Simulation summary

HSE03 predicts that α-LiFePO4 ((100) biaxial strain, ε = +1.6%) (remark: not the ground state) has a max. atomic spin moment ms of 3.712 μB. When unstrained LiFePO4 (olivine, orthorhombic, Pnma) is measured, the ordered moment is 4.09 μB (for Fe, quoted from earlier work).
PBEsol gives cubic perovskite RbMnF3 ((001) biaxial strain, ε = -1%) a max. atomic spin moment ms of 4.076 μB, an E(ε) − E(0) of 1.321 meV atom⁻¹ and a mean in-plane normal stress in the tension-positive convention of -1.345 GPa.
HSE06 gives orthorhombic Cr2OSI2 in Pmm2 a max. atomic spin moment ms of 3.094 μB.
PBEsol gives monoclinic Mg3MnO4 in C2/m (uniaxial strain ∥ [001]: +1.5%, transverse dimensions constant) a max. atomic spin moment ms of 4.055 μB, an E(ε) − E(0) of 2.048 meV atom⁻¹ and a σ (uniaxial, tension positive) of 4.439 GPa.